Calculated properties

* tetragonal Pt5KGe2 [I4/mcm, #140]: r²SCAN calculated density 11.11 g cm⁻³, decomposition energy (negative if stable) 540 meV per atom, E_coh 4.49 eV/atom, total DOS at the Fermi energy 0.46 per eV per atom
* monoclinic InScAg2S4 [P2/m, #10]: r2SCAN+rVV10 net magnetic moment μ 0.00 Bohr magnetons per atom
* trigonal Ta15Hf6Na6N28 [P-3, #147]: r²SCAN calculated density 11.17 g cm⁻³, decomposition energy (negative if stable) 159 meV per atom, E_coh 6.66 eV/atom, total DOS at the Fermi energy 0.29 per eV per atom
* monoclinic MoNbInO7 [P21/m, #11]: r2SCAN+rVV10 average volume per atom 13.4 Å3/atom
* tetragonal Ga2InIr [P42/mnm, #136]: a learned potential, on a structure that the potential relaxed and DFT didn't V_MLIP (MLIP-relaxed geometry, not DFT-relaxed) 18.50 Å3/atom, E_f (MLIP energy and geometry, not DFT-relaxed) -0.312 eV/atom, ML-potential decomposition energy (negative if stable, structure relaxed by the potential and not by DFT) 81 meV per atom
* tetragonal NbSrO3 [I4/mcm, #140]: r²SCAN average volume per atom 13.1 Å3/atom; vs experimental value: NbSrO3 (Pnma): volume = 13.07 Å³/atom (diffraction)
* orthorhombic Au2PdZr(001) slab [Pmmn, #59]: r²SCAN adsorption energy of intact H2 (r²SCAN) -0.34 eV
* tetragonal Mn5GeB2(103) slab [I4/mcm, #140]: r²SCAN E_surf 1.94 J m-2